In experiments on KSbS2 (C2/c), the band gap is 1.67 eV (polycrystal, 300 K, database entry flagged as not calculated). GW (G0W0@PBEsol) gives rhombohedral KSbS2 (R-3m, #166) a calculated E_g of 1.56 eV.
PBE gives rhombohedral Mo4Co3 (R3, #146) (P = 10 GPa) a cell volume per atom of 13.0 Å^3/atom.
PET-OMat-S (machine-learned potential) gives Mn6GaAgN2 (Fm-3m) a modulus of rigidity (Hill average) of 28.50 GPa, a Young's modulus E in the Hill approximation of 75.90 GPa, an elastic stiffness constant C11 of 107.8 GPa, an elastic stiffness constant C12 of 58.92 GPa and an elastic stiffness constant C44 of 31.57 GPa.
PBE predicts that monoclinic In3Cu5O4 (C2/m, #12) (P = 5 GPa) has a N(E) within ~0.4 eV of E_F of 0.143 states/eV per atom.
PBEsol predicts that Pb3ZrTi2O9 (Pm) (remark: doubtful) has an electron effective mass m* of 0.96 m_e.
In the lab, MnSbS2Br (C2/m) shows a = 12.669, b = 3.851, c = 9.585 Å (diffraction, on the paper's own axes). PBEsol gives monoclinic MnSbS2Br (C2/m, #12) (without spin polarization) a lattice constant a of 12.27 Å, a b of 3.566 Å, a unit-cell edge length c of 8.627 Å, a ρ of 5.648 g cm⁻³ and a mean nearest-neighbour (NN) spacing of 2.363 Å.
PBE gives monoclinic Li2ZrO3 (+3% biaxial strain in (001), no Poisson relaxation) (remark: doubtful) an orientationally averaged effective hole mass (harmonic average) of 1.382 m_e.
In experiments on unstrained SiC (F-43m), the volume is 10.35 Å³/atom (diffraction). PBEsol+D3(BJ) gives 3C-SiC (F-43m) (+1.2% uniaxial strain along [110]) a cell volume per atom of 10.4 Å^3/atom.
PBE gives monoclinic PdNi3Ge2Si2 (Pm, #6) (-2% equibiaxial strain in (001)) a lattice constant a of 5.286 Å, a b of 3.376 Å, a unit-cell edge length c of 6.060 Å, a ρ of 7.429 g cm⁻³, a mean nearest-neighbour (NN) spacing of 2.341 Å and a minimum distance from Ge to its nearest neighbors of 2.315 Å.
PBEsol gives trigonal InGaAlSb3 (P3m1, #156) (remark: doubtful) a modulus of rigidity (Hill average) of 17.45 GPa, a Young's modulus E in the Hill approximation of 46.76 GPa, an elastic stiffness constant C11 of 70.86 GPa, an elastic stiffness constant C12 of 48.48 GPa, an elastic stiffness constant C13 of 26.63 GPa and an elastic stiffness constant C33 of 92.71 GPa.
PBEsol gives orthorhombic Sc3TaO7 (C2221, #20) a cell volume per atom of 11.6 Å^3/atom.
r²SCAN+D3(BJ) predicts that rhombohedral Hf3SSe5 (R3, #146) (-0.5% equibiaxial strain in (0001)) has a calculated direct band gap of 1.557 eV.
LDA gives rhombohedral Li4Fe3NiO8 (R-3m, #166) (remark: doubtful) a N(E) within ~0.4 eV of E_F of 0.666 states/eV per atom and a spin polarization near E_F of -55.86 %.
PET-OMAD-S (machine-learned potential) gives orthorhombic Sc2AlN3 (Immm, #71) a lowest optical-branch frequency at the BZ center (negative for an imaginary mode) of 141.6 cm⁻¹.
PBE predicts that rhombohedral ScY2AlO6 (R3, #146) has a formation enthalpy of -3.28 eV atom⁻¹.
Measurements on SrHfO3 (perovskite) find a density of 7.74 g/cm³ (from unit-cell volume). PBEsol predicts that tetragonal SrHfO3 (P4/mbm, #127) has a ρ of 7.738 g cm⁻³, a mean nearest-neighbour (NN) spacing of 2.173 Å, a lattice constant a of 5.714 Å, a unit-cell edge length c of 4.129 Å and a shortest distance between hafnium and a neighbouring atom of 2.063 Å.
MACE-MPA-0 (machine-learned potential) predicts that LiCaPb2 (F-43m) (on the lattice of LiCaIn2) (remark: without LO-TO splitting) has a top zone-centre optical mode of 256 cm⁻¹.
LDA predicts that YScBi2O6 (R3) has an electron effective mass m* of 0.96 m_e.
SevenNet-l3i5 (machine-learned potential) gives monoclinic PtV2P2Br2 (C2/m, #12) a lowest optical-branch frequency at the BZ center (negative for an imaginary mode) of 70.46 cm⁻¹.
Measurements on unstrained Sr2SnO4 (Cmce) find an optical gap of 4.6 eV (roughly, at an unstated temperature, by optical absorption). PBEsol+D3 gives K2NiF4-type Sr2SnO4 (I4/mmm, #139) (+0.5% equibiaxial strain in (001)) a calculated direct band gap of 2.976 eV.
r2SCAN gives cubic Sr2ZrHfO6 (Fm-3m, #225) an electron effective mass m* of 0.50 m_e.
HSE06@PBE gives monoclinic MgSnO2 (Pm, #6) a calculated direct band gap of 2.452 eV.
HSE06@PBE gives monoclinic InGa5Al2As8 (Cm, #8) a calculated direct band gap of 0.848 eV.
PBE0@PBE gives orthorhombic Al4P2AsSb (Pmm2, #25) (+1.5% [100] uniaxial strain) a calculated direct band gap of 2.084 eV.
PBEsol predicts that orthorhombic Pt2GeSi (Pmn21, #31) (+0.5% equibiaxial strain in (010)) has a lattice constant a of 3.645 Å, a b of 5.678 Å, a unit-cell edge length c of 6.029 Å, a ρ of 13.06 g cm⁻³, a mean nearest-neighbour (NN) spacing of 2.457 Å and a minimum distance from Pt to its nearest neighbors of 2.420 Å.
HSE06@PBE predicts that tetragonal MgSnS2 (P4/nmm, #129) (P = 6 GPa) has a calculated E_g of 0.76 eV.
PBE gives orthorhombic Mg3Cd3Mn2O8 (Pmm2, #25) (remark: not the ground state) a magnetic moment per atom of 0.62 μ_B/atom.
HSE03 gives orthorhombic Na4SSe (Amm2, #38) (using the Ag4SSe cell parameters) a calculated direct band gap of 2.474 eV.
LDA gives baddeleyite-type HfO2 (remark: doubtful) an orientationally averaged effective hole mass (harmonic average) of 2.529 m_e.
revPBE gives orthorhombic Ti2NbTaSi4 (Pmmm, #47) a N(E) within ~0.2 eV of E_F of 0.533 states/eV per atom.
r2SCAN predicts that Zn2SeTe (Pm) (-2.25% biaxial strain in the (001) plane) has an electron effective mass m* of 0.13 m_e.
vdW-DF-cx predicts that Sr2ScTaO6 (C2/c) has a calculated E_g of 3.41 eV.